Task: estimate the PET-OMat-S (machine-learned potential) result for Ti2Ta2VN5 (I4mm, #107).
Answer: lowest optical phonon at the zone centre (negative if imaginary) 67.18 cm⁻¹

Q: What does WC give for Au2AgCu (Fm-3m, #225)?
A: The density of states within about 0.2 eV of the Fermi level is 0.278 states/eV per atom and the mean Fermi velocity is 12.51 10⁵ m/s.

Experimentally, Rh (Fm-3m) has a Poisson's ratio of 0.26 (polycrystal, 295 K), a transverse speed of sound of 3470 m/s and a Debye temperature of 512 K (compiled low-temperature limit). Experimentally, Rh (fcc, Fm-3m) has a longitudinal speed of sound of 6194 m/s.
Task: estimate the PBE result for hcp Rh (P63/mmc).
Answer: elastic constant C33 429.9 GPa, elastic constant C44 72.23 GPa, Poisson's ratio (Hill average) 0.322, longitudinal speed of sound in a polycrystal 5.681 km/s, transverse speed of sound in a polycrystal 2.914 km/s and elastic Debye temperature 401.3 K

Task: estimate the GFN1-xTB (tight binding) result for Ti2N (P-3m1, #164) (remark: doubtful: the cell is unstable against strain in DFT).
Answer: bulk modulus 201 GPa

When Al2O3 (R-3c) is measured, the volume is 8.50 Å³/atom (diffraction).
Task: estimate the LDA result for Al2O3 (P3121, #152).
Answer: volume 11.9 Å³/atom

Task: estimate the rVV10 result for WSeTe (Cm) (-0.8% biaxial strain in the (001) plane).
Answer: hole mass (harmonic mean over directions) 1.196 m_e, energy relative to the unstrained cell 1.038 meV/atom and mean in-plane stress, positive in tension -0.887 GPa

Q: What does PBE give for Ca4ZnO5 (I4/mmm, #139) (under uniaxial strain of -0.8% in the [001] direction)?
A: The energy relative to the unstrained cell is 0.530 meV/atom and the uniaxial stress, positive in tension is -1.450 GPa.

Task: estimate the r2SCAN result for ordered Cd0.75Zn0.25S0.75Se0.25 (Imm2, #44).
Answer: energy relative to the R3m order 1.465 meV/atom

Task: estimate the PBE+D3(BJ) result for GaBNAs (P-6m2, #187) (lattice fixed to that of GaBNP).
Answer: mean distance to the nearest neighbour 1.848 Å and mean distance from the As site to its 3 nearest neighbours 1.848 Å

When unstrained CuRh2O4 (tetragonally distorted spinel, I41/amd) is measured, the ordered moment is 0.56 μB (powder, for Cu, 4 K, neutron scattering).
Task: estimate the PBEsol result for CuRh2O4 (Fd-3m) (+0.5% biaxial strain in the (001) plane).
Answer: largest spin moment on one atom 0.208 μB, energy relative to the unstrained cell 0.066 meV/atom and mean in-plane stress, positive in tension 0.334 GPa

Experiment gives V3Pb (Pm-3n) a volume of 15.04 Å³/atom (diffraction).
Q: What does PBE give for A15 V3Pb (Pm-3n)?
A: The volume is 15.9 Å³/atom.

Task: estimate the RPBE result for MnZnS2 (Cm, #8) (remark: doubtful: it includes the strain energy of another functional's geometry).
Answer: energy of formation -0.70 eV/atom

Task: estimate the GFN1-xTB (tight binding) result for ordered Si0.5Sn0.5 (Fm-3m, #225) (+1.5% equibiaxial strain in (001)) (remark: without LO-TO splitting).
Answer: top optical phonon 316 cm-1

Task: estimate the PBEsol result for a sheet of WSSe (remark: doubtful).
Answer: ionization energy 5.79 eV

In the lab, GaP (F-43m) shows a hole mass of 0.5 m_e (zincblende, 300 K).
Q: What does RPBE+D3 give for zinc-blende GaP?
A: The hole mass (harmonic mean over directions) is 0.207 m_e.

Task: estimate the rev-vdW-DF2 result for ordered Sn0.5Ge0.5S0.25Se0.75 (Pm, #6) (+0.8% equibiaxial strain in (001)).
Answer: hole mass (harmonic mean over directions) 0.251 m_e, energy relative to the unstrained cell 0.715 meV/atom and mean in-plane stress, positive in tension 0.618 GPa